Simulation summary

lithium copper gallium selenide (LiCuGa2Se4) (I-42m, no. 121) / HSE06 hybrid DFT / lowest optical phonon at the zone centre (negative if imaginary): 72.17 cm⁻¹
TiGaN2 (P4/mmm) / DFT-LDA / density of states within about 0.4 eV of the Fermi level: 0.333 states/eV per atom
Ca-Lu-Rh compound CaLuRh2 (Cmmm, no. 65) / PET-OMAD-S (machine-learned potential) / highest zone-centre vibration of the computed cell: 228.1 cm⁻¹
CsLi2TeCl (I4mm) / HSE06+BSE / binding energy of the lowest direct exciton: 0.704 eV / refractive index at 589 nm with excitons: 2.183
ZrRu3B (Pm-3m) / RPA@r2SCAN / formation energy: -0.46 eV/atom
ordered In0.2Al0.8P0.6As0.4 (Imm2, no. 44), -3.6% equibiaxial strain in (001) / DFT (PBEsol) / computed smallest direct gap: 1.510 eV
HgPb3Se2Te2 (R-3m, no. 166) / rev-vdW-DF2 (remark: doubtful: the gap is so narrow that the bands may be inverted) / hole mass (harmonic mean over directions): 0.917 m_e
ordered Si0.5Ge0.375Sn0.125 (Pm, no. 6) / PET-OMat-S (machine-learned potential) / volume: 23.3 Å³/atom
ordered Sc0.5Ga0.5N (R-3m, no. 166), uniaxially strained by +1.6% along [11-20] / evGW0@r2SCAN / computed smallest direct gap: 4.179 eV
ordered Ga0.75Al0.25P0.75Sb0.25 (Amm2, no. 38) / DFT (PBEsol) / elastic Debye temperature: 373.6 K
barium strontium copper arsenide (BaSrCuAs2) (Cmc21, no. 36) / r2SCAN meta-GGA (remark: doubtful: it relaxed to a cell whose proportions differ from the given one's by over 8%) / volume: 29.2 Å³/atom
ordered ZnS0.6Te0.4 (C2, no. 5) / r2SCAN meta-GGA / volume: 22.8 Å³/atom
beryllium cadmium telluride (Be3CdTe4) (P-43m, no. 215) / WC / volume: 24.9 Å³/atom
Gd2Si2O7 (C2/m), at 10 GPa / r2SCAN meta-GGA / volume: 12.5 Å³/atom; vs measured: Gd2Si2O7 (P-1) at ambient pressure: volume 12.29 Å³/atom (diffraction)
zirconium niobium vanadium germanide (Zr3NbV4Ge4) (I4mm, no. 107) / r2SCAN+D3(BJ)-ATM / formation energy: -0.71 eV/atom
Ni-In compound NiIn (P63/mmc, no. 194) / HSE06 hybrid DFT / computed band gap: 0.00 eV
potassium aluminum oxide (KAlO2) (Pna21, no. 33) / DFT (PBEsol) (remark: without LO-TO splitting) / highest zone-center phonon frequency: 888 cm-1
rubidium lithium tungsten oxide (RbLiWO4) (I-4, no. 82), uniaxially strained by -2.4% along [001] / DFT-LDA / energy relative to the unstrained cell: 1.292 meV/atom / uniaxial stress, positive in tension: -0.932 GPa
L12 Ni3Pt, +1% equibiaxial strain in (110) / r2SCAN meta-GGA / net magnetic moment: 0.72 μB/atom; vs measured: unstrained Ni3Pt (Cu3Au type, Pm-3m): saturation moment per atom 0.415 μB (0 K, ordered state)
RbK2Ag3Sb2 (R-3m) / DFT (PBEsol) / lowest optical phonon at the zone centre (negative if imaginary): 50.70 cm⁻¹
Hg5S3Te2 (R3m) / r2SCAN meta-GGA / lowest optical phonon at the zone centre (negative if imaginary): 13.91 cm⁻¹
Mg-Sc-Au compound MgSc2Au (Fm-3m, no. 225) / HSE06 hybrid DFT (remark: without LO-TO splitting) / highest zone-center phonon frequency: 278 cm-1
SnLaN2I (P21/m, no. 11), under 2 GPa pressure / r2SCAN meta-GGA / computed band gap: 1.21 eV
nickel silicide (NiSi2) (Pnnm, no. 58) / r2SCAN+rVV10 / volume: 13.4 Å³/atom; vs measured: NiSi2 (Fm-3m): volume 13.17 Å³/atom (diffraction)